Calculated properties

Within LDA, potassium tetrafluorozincate (Fd-3m, #227) (compare: structure) is found to have a V0 (LDA) of 16.11 Å³ per atom and an energy of formation ΔEf (DFT-LDA) of -2.702 eV/atom. Measurements on K2ZnF4 (I4/mmm) find a volume of 15.42 Å³/atom (diffraction). AuTeBr8 (P-1, #2) (compare: elements) was studied in LDA, where its V0 (LDA) equals 29.74 Å³ per atom and its energy of formation ΔEf (DFT-LDA) equals -0.201 eV/atom. Experiment gives it a volume of 33.77 Å³/atom (diffraction). Within LDA, ReO3-type calcium hexafluorozirconate (compare: mixture) is found to have a V0 (LDA) of 18.49 Å³ per atom and an energy of formation ΔEf (DFT-LDA) of -4.028 eV/atom. Within LDA, double perovskite barium lutetium tantalate (compare: mixture) is found to have a V0 (LDA) of 14.13 Å³ per atom and an energy of formation ΔEf (DFT-LDA) of -3.548 eV/atom.